Simulation summary

DFT (LDA) gives orthorhombic Ag2CuSnTe4 in Aem2 (remark: doubtful: it includes the strain energy of another functional's geometry) an energy relative to the I-42m order of -4.429 meV/atom.

rMS-RPBEl predicts that ε-iron monosilicide has a volume of 10.8 Å³ per atom.

DFT-r2SCAN predicts that tetragonal Ti3Co4 in I4/mmm has a transverse speed of sound in a polycrystal of 3.589 km/s and an elastic Debye temperature of 502.5 K.

DFT-HSE06 gives tetragonal ScCu2Zn in P4/mmm an elastic Debye temperature of 350.8 K.

AM05 gives orthorhombic ZrNbVN3 in Imm2 a net moment of 0.10 μB per atom.

MACE-MPA-0 (machine-learned potential) predicts that monoclinic WMo2CrC4 in Cm has a shear modulus (Hill average) of 167.7 GPa, a Young's modulus (Hill average) of 436.2 GPa, a highest zone-centre vibration of the computed cell of 590.8 cm⁻¹, an energy relative to the Amm2 order of -5.467 meV/atom, a Poisson's ratio (Hill average) of 0.300 and a longitudinal speed of sound in a polycrystal of 7.683 km/s.

HSE06+D3 predicts that monoclinic sulfur (S) in C2/c (+0.75% (100) biaxial strain) has a volume of 28.2 Å³ per atom. As measured, unstrained S (Fddd) has a volume of 26.15 Å³/atom (293 K, diffraction).

DFT-r2SCAN gives tetragonal NiCo3Al4 in P4/mmm a volume of 11.4 Å³ per atom.

DFT-r2SCAN predicts that trigonal HfZr2SiC4 in P3m1 (pressure: 10 GPa) has a volume of 14.0 Å³ per atom.

evGW0@PBEsol gives trigonal SrBi2O6 in P-31m (+1% [11-20] uniaxial strain) a calculated smallest direct gap of 2.986 eV and a median energy of the optical transitions of 8.863 eV.

DFT-r2SCAN gives rhombohedral AgTlO2 in R-3m (+1.2% (11-20) biaxial strain) a lattice constant c of 19.43 Å, a density of 8.670 g/cm³, a mean distance to the nearest neighbour of 2.135 Å, a shortest distance from Ag to its first shell of neighbours of 2.086 Å, a longest distance from Ag to its first shell of neighbours of 2.086 Å and a strain normal to the (11-20) plane of -1.361 %. As measured, unstrained AgTlO2 (3-layer polytype, R-3m) has a = 3.568, c = 18.818 Å (powder).

HSE12 gives monoclinic AsOF in P21 (+0.5% (010) biaxial strain) a calculated band gap of 5.47 eV.

DFT (LDA) predicts that tetragonal CdSnZn2Te4 in I-4 (+1.5% (001) biaxial strain) has a calculated smallest direct gap of 1.224 eV.

rev-vdW-DF2 gives Se2Br in C2/m a bulk modulus of 21 GPa.

PBEsol+SOC gives AcMnTeO6 in P-31m (remark: not the ground state; doubtful: it includes the strain energy of another functional's geometry) an energy relative to the P312 order of 104.0 meV/atom.

DFT-HSE06 gives WNi5Al4 in P4/mmm a density of states within about 0.2 eV of the Fermi level of 0.444 states/eV per atom.